Simulation summary

Within GGA-PBEsol, rhombohedral NaO2V (R-3m, #166) ((001) plane strained biaxially by +1.5%) (remark: not the ground state) is found to have a maximum spin magnetic moment on a single atom of 1.807 μB, a strain energy per atom of 3.900 meV atom⁻¹ and an average in-plane stress (tensile positive) of 3.878 GPa. In the lab, unstrained NaO2V (C2/m) shows an ordered moment of 0.98 μB (powder, for V).

orthorhombic Ba2CoO5Sc (Imma, #74) was studied in r²SCAN, where its maximum spin magnetic moment on a single atom equals 2.770 μB.

Within GGA-PBE, TiVO3 (R-3) (+2% biaxial strain in the (0001) plane) (remark: not the ground state) is found to have a maximum spin magnetic moment on a single atom of 1.565 μB, a strain energy per atom of 6.342 meV atom⁻¹ and an average in-plane stress (tensile positive) of 5.195 GPa.

Within GGA-PBEsol, rhombohedral ordered FeCo2In0.5Al0.5 (R-3m, #166) ((0001) plane strained biaxially by +3.6%) is found to have a maximum spin magnetic moment on a single atom of 2.776 μB, a strain energy per atom of 34.58 meV atom⁻¹ and an average in-plane stress (tensile positive) of 12.47 GPa.

monoclinic Na3O6SbV2 (C2/m, #12) was studied in r²SCAN, where its maximum spin magnetic moment on a single atom equals 2.510 μB.

Within PBE+U, hexagonal As7Gd2Mn12 (P-6, #174) is found to have a maximum spin magnetic moment on a single atom of 6.970 μB.

Within GGA-PBEsol, tetragonal HfMnO6Sr2 (P4/mmm, #123) (uniaxial strain ∥ [001]: -3%) (remark: not the ground state) is found to have a maximum spin magnetic moment on a single atom of 2.766 μB.

monoclinic NiI2 (nickel(II) iodide) (C2/m, #12) (uniaxial strain ∥ [100]: -0.8%) was studied in GGA-PBE, where its maximum spin magnetic moment on a single atom equals 1.271 μB. When unstrained NiI2 (C2/m) is measured, the ordered moment is 1.6 μB (for Ni, 4.2 K).

orthorhombic BiClEuO2 (Cmcm, #63) was studied in PBE+U, where its maximum spin magnetic moment on a single atom equals 6.730 μB.

orthorhombic Mn2O9Ru2Sr (Cmcm, #63) was studied in PBE+U, where its maximum spin magnetic moment on a single atom equals 4.250 μB.

Within PBE+U, trigonal ordered In0.5Ga0.5VO4 (P-3m1, #164) is found to have a maximum spin magnetic moment on a single atom of 0.000 μB.

Cs4BaNi3F12 (R-3m) was studied in PBE+U, where its maximum spin magnetic moment on a single atom equals 1.830 μB.

orthorhombic Cr3Ga2InO9 (Cmcm, #63) was studied in PBE+U, where its maximum spin magnetic moment on a single atom equals 2.970 μB.

MnO3Ti-I was studied in HSE (remark: not the ground state), where its maximum spin magnetic moment on a single atom equals 4.533 μB. Experimentally, MnO3Ti (R-3) has an ordered moment of 4.55 μB (for Mn, at 4.2 K, by neutron diffraction).

Within HSE, orthorhombic CoCs2Se2 (Ibam, #72) (remark: not the ground state) is found to have a maximum spin magnetic moment on a single atom of 2.411 μB.

Within PBE+U, orthorhombic F4Li2OV (Cmcm, #63) is found to have a maximum spin magnetic moment on a single atom of 1.030 μB.

NaFeF3 (Cmcm) (spins alternating (010) planes) was studied in PBE0, where its maximum spin magnetic moment on a single atom equals 3.505 μB. Experiment gives NaFeF3 (Pnma) an ordered moment of 4.25 μB (for Fe, at 2 K, by neutron diffraction, on a powder).

half-Heusler BiLuNi (fixed MgNiBi cell) was studied in PW91, where its maximum spin magnetic moment on a single atom equals 0.000 μB.

Li3Mn3AgO6 (P1) was studied in PBE+U, where its maximum spin magnetic moment on a single atom equals 4.540 μB.

Within mBJ, CaMnO3 (Pm-3m) (at 2.5 GPa) is found to have a maximum spin magnetic moment on a single atom of 2.450 μB. Experimentally, CaMnO3 (perovskite, Pnma) at ambient pressure has an ordered moment of 2.6 μB (for Mn, neutron diffraction).

Within PBEsol+U, La2NiSnO6 (Fm-3m) (at 10 GPa) is found to have a maximum spin magnetic moment on a single atom of 1.742 μB.

Within HSEsol, trigonal IKMgNiO6 (P312, #149) (under biaxial strain of +3.6% in the (0001) plane, other dimensions fixed) is found to have a maximum spin magnetic moment on a single atom of 1.712 μB.

Within r²SCAN, cubic O3SrV (remark: doubtful) is found to have a maximum spin magnetic moment on a single atom of 1.007 μB.

Within r²SCAN, SrMnSiO4 (P212121) is found to have a maximum spin magnetic moment on a single atom of 4.510 μB.

zircon-type LuVO4 (I41/amd) was studied in r²SCAN, where its maximum spin magnetic moment on a single atom equals 0.000 μB.

triclinic BaFe2O8P2 (P-1, #2) (uniaxial strain ∥ [010]: +2.4%) was studied in HSEsol, where its maximum spin magnetic moment on a single atom equals 3.679 μB. When unstrained BaFe2O8P2 (R-3) is measured, the ordered moment is 5 μB (for Fe, powder neutron diffraction).

CoCl2 (C2/m) was studied in LDA, where its maximum spin magnetic moment on a single atom equals 2.396 μB. In the lab, CoCl2 (rhombohedral, R-3m) shows an ordered moment of 3.1 μB (for Co, neutron diffraction).

Within GGA-PBE, tetragonal Al2La3O9Ru (P4/mmm, #123) (remark: doubtful) is found to have a maximum spin magnetic moment on a single atom of 0.234 μB.

Within GGA-PBE, rhombohedral Fe2O6PbSn (R3, #146) ([1-100], [11-20] shear strain component = +4.5%) is found to have a maximum spin magnetic moment on a single atom of 3.745 μB, a strain energy per atom of 4.548 meV atom⁻¹ and a σ_shear of 2.610 GPa.

NiZnSn2O6 (R3) was studied in r²SCAN, where its maximum spin magnetic moment on a single atom equals 1.690 μB.

orthorhombic LiO4ScV (Imma, #74) was studied in r²SCAN, where its maximum spin magnetic moment on a single atom equals 0.940 μB.

Within LDA, cubic CdNi3O4 (Pm-3m, #221) (uniaxial strain ∥ [111]: +1%) (remark: doubtful) is found to have a maximum spin magnetic moment on a single atom of 0.000 μB.